With PET-MAD-S 1.6 (machine-learned potential), we obtain for NbIr3 (Pm-3m) (+3% uniaxial strain along [110]) a lowest optical phonon frequency at Γ (imaginary shown as negative) of 104.6 cm-1.
With PBEsol, we obtain for marcasite-type RuAs2 (Pnnm) a lowest optical phonon frequency at Γ (imaginary shown as negative) of 128.8 cm-1, a directionally averaged lattice thermal conductivity κL at 300 K of 35.72 W/m·K and an average κL at 300 K (isotopically pure) of 38.08 W/m·K. As measured, it has a thermal conductivity of 16 W/(m K) (polycrystal, 295 K, laser flash).
With PBEsol, we obtain for PdAgO2 (Pmmm) (-1% biaxial strain in the (001) plane) a lowest optical phonon frequency at Γ (imaginary shown as negative) of 113.9 cm-1.
With r²SCAN, we obtain for ordered Sr₀.₅Ca₀.₅In₂O₄ (F-43m, no. 216) (in the SrCaSc₄O₈ lattice) a lowest optical phonon frequency at Γ (imaginary shown as negative) of 85.63 cm-1, a direction-averaged optical dielectric constant of 3.689, a direction-averaged n(0) of 1.921 and a ne − no of 0.000.